DFT results

SevenNet-l3i5 (machine-learned potential) gives SrCuNiAs₂ (F222) a volume of 18.8 Å³/atom.

MACE-MPA-0+D3(BJ) (machine-learned potential) gives Ga2Al2AsP3 (Pm) a volume of 20.8 Å³/atom.

PBE+rVV10L predicts that HfZrTi₂O₈ (P1) has a volume of 11.0 Å³/atom.

rev-vdW-DF2 gives As₂S₃ (arsenic trisulfide) (C2/m) a volume of 21.3 Å³/atom. Measurements on As2S3 (P21/c) find a volume of 23.14 Å³/atom (diffraction).

DFT (PBEsol) gives KLi₃Nb₄O₁₂ (R3) a volume of 11.4 Å³/atom.

DFT (PBE) predicts that trigonal lithium niobate has a volume of 10.9 Å³/atom. Experimentally, it has a volume of 10.63 Å³/atom (293 K, diffraction).

MACE-MPA-0+D3(BJ) (machine-learned potential) gives zincblende cadmium oxide a volume of 16.7 Å³/atom. In the lab, CdO (Fm-3m) shows a volume of 12.95 Å³/atom (diffraction).

PBE+D3 gives CaMgF₄ (P4/mmm) a volume of 12.2 Å³/atom.

DFT (PBEsol) gives VNbO₅ (P2/m) a volume of 15.5 Å³/atom.

r2SCAN meta-GGA gives KNaLi₆Pb₂O₈ (P1) a volume of 11.9 Å³/atom.

SevenNet-0 (machine-learned potential) gives CoNiSi₂ (Pmc2₁) a volume of 12.0 Å³/atom.

DFT (PBEsol) predicts that ordered InAs₀.₅Sb₀.₅ (Cm) has a volume of 24.7 Å³/atom.

SevenNet-l3i5 (machine-learned potential) gives KTaO₃ (potassium tantalate) (P4mm) a volume of 13.1 Å³/atom. When KTaO3 (Pm-3m) is measured, the volume is 12.69 Å³/atom (298 K, diffraction).

SevenNet-0 (machine-learned potential) predicts that CaSn₃Ta₄O₁₄ (R3̄m) has a volume of 13.9 Å³/atom.

optB88-vdW gives Zr₂Ir (I4/mcm) a volume of 20.3 Å³/atom.

MACE-MPA-0 (machine-learned potential) predicts that CeCu₂Ge₂ (I4/mmm) has a volume of 17.7 Å³/atom.